Calculated properties

According to WC, NbTiC2 (space group P4/mmm) (on the lattice of ZrTiC2) has a density of states within about 0.2 eV of the Fermi energy of 0.359 states/eV per atom and a ⟨v_F⟩ of 5.807 10⁵ m/s.

Experimentally, CuInSe2 (I-42d) has a formation enthalpy of -200 kJ/mol. At the PBEsol+D3 level, chalcopyrite CuInSe2 (space group I-42d) shows a formation enthalpy of -0.36 eV per atom.

As measured, ZrO2 (phase not stated) has an electronic permittivity of 4.8 (refractive index squared) and a refractive index of 2.2 (at 633 nm). At the r2SCAN meta-GGA level, orthorhombic-I ZrO2 (space group Pbca) shows a lowest zone-center optical phonon frequency (negative if imaginary) of 102.5 cm-1, a mean clamped-ion dielectric constant of 5.082 and a directionally averaged long-wavelength refractive index of 2.254.

According to HSE06 hybrid DFT, Cd3Hg2S4Te (space group Imm2) (at 2 GPa) has an average volume per atom of 26.5 A^3/atom.

At the HSE06 hybrid DFT level, Li2Ga2Se3Te (space group C2) shows a lowest zone-center optical phonon frequency (negative if imaginary) of 67.86 cm-1.

At the HISS level, CuAgMnSiTe4 (space group I-4) (in the CuAgHgSiTe4 lattice) shows a largest local magnetic moment (spin contribution) of 4.723 μ_B.

Measurements on unstrained Ga2O3 (C2/m) find a volume of 10.44 Å³/atom (273 K, diffraction). At the GFN1-xTB (tight binding) level, monoclinic Ga2O3 (biaxial ε_∥ = +2%, (001) plane) shows an average volume per atom of 11.5 A^3/atom.

According to HSE06 hybrid DFT, V4N (space group Cmmm) has a theoretical band gap of 0.00 eV.

According to DFT-LDA, Hf3TaBi2P2 (space group P3m1) has a formation enthalpy of -0.74 eV per atom.

According to HISS, SnTiS2Se2 (space group P3m1) has a theoretical lowest direct band-gap energy E_dir of 1.234 eV.

At the r2SCAN meta-GGA level, Ca4TiSiO8 (space group Cmmm) shows a formation enthalpy of -3.32 eV per atom.

According to r2SCAN meta-GGA, LaAsO4 (space group I41/a) (at 1.5 GPa) (remark: without LO-TO splitting) has a highest optical phonon frequency at Γ of 837 cm-1.

According to PET-OMAD-S (machine-learned potential), fluorite-type PtAl2 (-3.6% uniaxial deformation along [001], cell otherwise fixed) (remark: without LO-TO splitting) has a highest optical phonon frequency at Γ of 338 cm-1.

Measurements on CaCuGe (Pna21) find a volume of 19.46 Å³/atom (diffraction). At the DFT-LDA level, CaCuGe (space group P63/mmc) (remark: doubtful: it relaxed to a cell whose proportions differ from the given one's by over 8%) shows an average volume per atom of 19.5 A^3/atom.

According to MS0, LiCuAl2Te4 (space group I-4) has a theoretical lowest direct band-gap energy E_dir of 2.040 eV.

At the DFT-LDA level, MgLaGe2 (space group P4/mmm) (in the MgLaSn2 lattice) shows a density of states within about 0.2 eV of the Fermi energy of 0.600 states/eV per atom and a ⟨v_F⟩ of 6.275 10⁵ m/s.

At the DFT (PBEsol) level, Pt2Ni2CuRu3 (space group Fmmm) (biaxial ε_∥ = -1%, (001) plane) shows an average volume per atom of 12.8 A^3/atom.

According to r2SCAN meta-GGA, Ti7Ge (space group Pm-3) has a ν_H of 0.381, a speed of sound (longitudinal, polycrystalline) of 5.565 km s⁻¹, a transverse acoustic velocity v_T in polycrystalline form of 2.438 km s⁻¹ and an elastic Debye temperature θ_D of 320.7 K.

At the DFT (PBEsol) level, MnSnAl (space group P42/mmc) (in the MnGaAl lattice) (remark: without LO-TO splitting) shows a highest optical phonon frequency at Γ of 422 cm-1.

According to optB88-vdW, Cd2N2Se3S3 (space group P1) has a density of states within about 0.4 eV of the Fermi energy of 0.192 states/eV per atom.

According to HSE06 hybrid DFT, YMoO3 (space group Pnma) ([001] axis strained uniaxially by -1.2%) (remark: not the ground state) has a largest local magnetic moment (spin contribution) of 1.919 μ_B, a strain energy per atom of 0.870 meV per atom and a uniaxial stress (tension positive) of -1.941 GPa.

At the HSE06 hybrid DFT level, Sc4Au6CuAg (space group I4mm) shows a theoretical band gap of 0.00 eV.

At the r2SCAN meta-GGA level, K6Au2IBr3 (space group C2) (remark: without LO-TO splitting) shows a highest optical phonon frequency at Γ of 140 cm-1.

As measured, Ti2Pd3 (Cmcm) has a volume of 15.33 Å³/atom (diffraction). According to EAM (force field), Ti2Pd3 (space group C2/m) has an average volume per atom of 16.3 A^3/atom.

At the r2SCAN meta-GGA level, NaAgCdSiO4 (space group I-4) shows a formation enthalpy of -1.83 eV per atom.

At the r2SCAN meta-GGA level, AgInAt4 (space group I-4) (-0.8% biaxial strain in the (001) plane) shows an ε_⊥ (normal to the (001) plane) of 0.918 %.

At the r2SCAN meta-GGA level, CoNi2 (space group I4/mmm) (biaxial ε_∥ = -1%, (001) plane) shows a lowest zone-center optical phonon frequency (negative if imaginary) of 183.6 cm-1.

According to BLYP, Nb4N5 (space group I4/m) (+1.5% uniaxial strain along [100], other dimensions held) has a density of states within about 0.2 eV of the Fermi energy of 0.241 states/eV per atom.

When GaN (F-43m) is measured, the band gap is 3.3 eV (zincblende, 0 K). According to GW (G0W0 from HSE06), zinc-blende GaN (space group F-43m) has a theoretical band gap of 3.46 eV.

According to DFT (PBEsol), La5Lu3O12 (space group Pm) has an average volume per atom of 14.2 A^3/atom.

According to PBEsol+DMFT, LaRu2Ga2 (space group I4/mmm) has a largest local d moment surviving at long times in the paramagnet of 0.137 μ_B, a maximum short-time (τ = 0) d-shell moment of 1.479 μ_B and a m*/m_band of 1.161.

According to DFT-LDA, InGa3Sb2As2 (space group R3m) has a formation enthalpy of -0.19 eV per atom.